compound; space group; system; functional; remark; result; experiment
BaYAgSe3; Cmcm; -1% biaxial strain in the (001) plane; DFT-r2SCAN; -; volume 26.8 Å³/atom; unstrained BaYAgSe3 (Cmcm): volume = 26.36 Å³/atom (diffraction)
D03 trimanganese silicide; -; (001) plane strained biaxially by +1%; DFT-PBEsol; doubtful; net moment 0.27 μB/atom; -
C16H12N8O2; P-1; -; HSE06+D3(BJ); -; volume 9.7 Å³/atom; -
bismuthinite (bismuth sulphide); Pnma; (100) plane strained biaxially by -1.5%; rev-vdW-DF2; doubtful; mean electron mass 0.69 m_e; Bi2S3 (Pnma): electron mass = 0.76 m_e (polycrystal, 3.4e+19 carriers per cm³, 295 K)
lanthanum monoantimonide; P4/mmm; -; PBEsol+D3; -; volume 28.1 Å³/atom; LaSb (Fm-3m): volume = 34.17 Å³/atom (diffraction)
WPbS2Se2; P-3m1; -; r2SCAN+rVV10; -; volume 22.5 Å³/atom; -
NiRhTa4; I422; -; DFT-PBEsol; -; volume 16.0 Å³/atom; -
Nb7Ni6; R-3m; at 20 GPa; DFT-r2SCAN; -; density of states within about 0.4 eV of the Fermi level 0.891 states/eV per atom; -
Li9NTe3; Pm-3m; -; BEEF-vdW; -; theoretical band gap 2.10 eV; -
CaPbHfNbO6; P4/nmm; -; DFT-PBEsol; -; energy of formation -2.71 eV/atom; -
B20 manganese silicide; -; -; DFT-PBEsol; -; "density of states within about 0.2 eV of the Fermi level 0.693 states/eV per atom; spin polarisation near the Fermi level -35.06 %; largest spin moment on one atom 0.946 μB"; ordered moment = 0.4 μB (for Mn, roughly, in the limit of 0 K)
PtPdFe2Te8; C2/m; (001) plane strained biaxially by +1%; DFT-PBEsol; -; net moment 0.16 μB/atom; -
IrV3TiZr; R3m; -; DFT-PBEsol; -; volume 15.3 Å³/atom; -
CGe13Si2; P3m1; -; PET-OMAD-S (machine-learned potential); -; volume 21.0 Å³/atom; -
O; P41212; -; HSE06+D3(BJ); -; largest spin moment on one atom 0.835 μB; -
Ni3Pt2CoFe2; Pmmm; [100] axis strained uniaxially by -2.25%; DFT-r2SCAN; -; "density of states within about 0.2 eV of the Fermi level 0.424 states/eV per atom; spin polarisation near the Fermi level -30.04 %; largest spin moment on one atom 3.209 μB"; -
Al6WMo; C2/m; -; MACE-MPA-0 (machine-learned potential); "doubtful: it relaxed to a cell whose proportions differ from the given one's by over 8%; without LO-TO splitting"; top optical phonon 335 cm-1; -
Zn7Pt3; Amm2; -; PET-OMat-S (machine-learned potential); without LO-TO splitting; top optical phonon 198 cm-1; -
CoCaS2O8; C2/m; [100] axis strained uniaxially by -0.5%; DFT-r2SCAN; -; "largest spin moment on one atom 2.729 μB; energy relative to the unstrained cell 0.163 meV/atom; uniaxial stress, positive in tension -0.381 GPa"; -
TlCuSnTe3; P21/m; -; DFT-r2SCAN; -; energy of formation -0.17 eV/atom; -
NiNb2; Fmmm; -; TM; -; "density of states within about 0.2 eV of the Fermi level 0.815 states/eV per atom; mean Fermi velocity 4.256 10⁵ m/s"; -
C40 CrSi2; P6222; -2% uniaxial strain along [11-20]; SCAN+rVV10; -; volume 11.4 Å³/atom; unstrained CrSi2 (P6422): volume = 12.02 Å³/atom (diffraction)
Y2Ta3S6; R32; using the Ta3In2S6 cell parameters; DFT-PBEsol; -; density of states within about 0.4 eV of the Fermi level 0.564 states/eV per atom; -
Ni5Al6; Immm; -1% biaxial strain in the (001) plane; DFT-PBEsol; -; volume 12.3 Å³/atom; -